DFT (LDA) predicts that the (100) intermetallic Zr3Ga2 surface (P4/mbm) (slab thickness = 3.6 Å) has a D(E) averaged from about 0.2 eV below to about 0.2 eV above E_F of 1.586 states/eV per atom. AM05 predicts that a Be_Al center in AlAs (aluminum arsenide) (on 1 of 27 sublattice sites) has a calculated largest energy gap near the Fermi level of 1.497 eV and a calculated E_LUMO − E_HOMO of 0.000 eV. Measurements on undoped AlAs (F-43m) find a band gap of 2.16 eV.